Calculated properties

| compound | symmetry | case | method | remark | result | measured |
|---|---|---|---|---|---|---|
| AlB2-type molybdenum diboride | - | +1% [1-100] uniaxial strain | r²SCAN | - | V/N 8.8 Å³ per atom | unstrained MoB2 (P6/mmm): volume 8.14 Å³/atom (diffraction) |
| In3NAsSb | #8 | 67% unlike-species pairs, Cm ordering | BEEF-vdW | doubtful: it includes the strain energy of another functional's geometry | enthalpy of formation 0.15 eV per atom | - |
| zinc metastannate (ZnSnO3) | #155 | - | GGA-PBEsol | - | elastic modulus C13 110.6 GPa; elastic modulus C33 247.9 GPa; elastic modulus C44 52.54 GPa; ν_VRH 0.352; polycrystalline longitudinal elastic wave velocity v_l 6.022 km/s; transverse wave speed c_T in a polycrystalline solid 2.880 km/s | - |
| BiPd4InSb2 | #8 | ordered, space group Imm2 | HSE | - | density of states within about 0.4 eV of the Fermi energy 0.348 states/eV per atom | - |
| ZrCdAl2 | P4/mmm | - | RPA@r2SCAN | - | enthalpy of formation -0.38 eV per atom | - |
| VCu2NaS4 | #111 | +1.2% [110] uniaxial strain | HSE | doubtful | electron effective mass m* 2.81 mₑ | - |
| C5H3BrN2Te2 | #1 | P = 4 GPa | HSE06+D3 | - | calculated band gap E_g 1.74 eV | - |
| PdAuSn4 | P4/mmm | - | PET-OMat-S (machine-learned potential) | - | lowest zone-center optical phonon frequency (negative if imaginary) 27.20 cm⁻¹ | - |
| Mg2LaAs2 | P-3m1 | +3% biaxial strain in the (0001) plane | LDA (VWN) | - | density of states within about 0.2 eV of the Fermi energy 0.461 states/eV per atom | - |
| CdMgGe | #216 | - | r2SCAN+D3(BJ)-ATM+SOC | - | V/N 21.6 Å³ per atom | - |
| Ru2LuBP | #63 | - | AM05 | - | density of states within about 0.2 eV of the Fermi energy 0.445 states/eV per atom | - |
| TaAlSi | P21/m | +1.5% biaxial strain in the (010) plane | r²SCAN | - | longest Al–neighbour distance in the first coordination sphere 3.220 Å; relative change in the (010) interplanar spacing -1.298 % | - |
| K3BSb2 | C2/c | - | HSE | - | calculated lowest direct band-gap energy E_dir 1.909 eV; hole conductivity effective mass (directional harmonic mean) 0.636 mₑ | - |
| CaSrBa2Se3S | #1 | - | SevenNet-l3i5 (machine-learned potential) | - | enthalpy of formation -2.04 eV per atom | - |
| W2Se | C2/m | on the lattice of Nb2Se | r²SCAN | - | density of states within about 0.4 eV of the Fermi energy 0.522 states/eV per atom | - |
| GaRhZr | #194 | - | OFR2 | - | enthalpy of formation -0.78 eV per atom | - |
| dimolybdenum carbide (Mo2C) | #162 | - | PBEsol+DMFT | - | maximum PM-phase persistent d-shell moment 0.063 μ_B; maximum equal-time d-shell moment 1.747 μ_B; quasiparticle mass renormalization 1.105 | - |
| Au2Rh6Ti | #71 | - | r²SCAN | - | V/N 14.7 Å³ per atom | - |
| C22H18O2 | #2 | P = 4 GPa | rVV10 | doubtful | hole conductivity effective mass (directional harmonic mean) 3.214 mₑ | - |
| Ag2LaNaCl6 | #146 | P = 6 GPa | HSE | - | V/N 23.4 Å³ per atom | - |
| La4AsS3 | #166 | - | PET-OMat-S (machine-learned potential) | without LO-TO splitting | ω_max(Γ) 248 cm⁻¹ | - |
| Zr3Mn2Cu | Cmmm | - | r²SCAN | doubtful: a missing or small moment may come from starting with too little spin, or none | enthalpy of formation 0.05 eV per atom | - |
| TiNbRh6In4 | Cmmm | - | HISS+SOC | - | density of states within about 0.4 eV of the Fermi energy 0.380 states/eV per atom | - |
| AlGaSTeSe | #1 | -1% (100) biaxial strain | SevenNet-0+D3(BJ) (machine-learned potential) | - | V/N 24.8 Å³ per atom | - |
| Al5Ti4Pt | #83 | -1.2% [001] uniaxial strain | BLYP | - | density of states within about 0.2 eV of the Fermi energy 0.623 states/eV per atom | - |
| Cd2Au2La | #139 | - | GAM | - | density of states within about 0.2 eV of the Fermi energy 0.802 states/eV per atom | - |
| GaNiTa | #216 | - | GGA-PBEsol | doubtful: the gap is so narrow that the bands may be inverted | electron effective mass m* 0.22 mₑ | - |
| AlCo5 | #123 | - | GGA-PBEsol | doubtful: the cell is unstable against strain in DFT | elastic modulus C11 205.9 GPa; elastic modulus C12 239.3 GPa; elastic modulus C13 186.0 GPa; elastic modulus C33 259.1 GPa; elastic modulus C44 155.3 GPa | - |
| AlIn4As2Sb3 | #44 | - | PET-MAD-S 1.6 (machine-learned potential) | - | lowest zone-center optical phonon frequency (negative if imaginary) 36.94 cm⁻¹ | - |
| Rb2Cu2TiS4 | P42/mcm | +0.5% biaxial strain in the (001) plane | PET-OMat-S (machine-learned potential) | - | elastic strain energy 0.291 meV per atom; mean in-plane stress σ_∥ (positive = tensile) 0.392 GPa | - |
| Zn5SrP4 | #164 | - | LDA (VWN) | - | density of states within about 0.2 eV of the Fermi energy 0.136 states/eV per atom | - |
| MnAl6Sn2 | P-62m | - | DFT-LDA | - | V/N 17.6 Å³ per atom | - |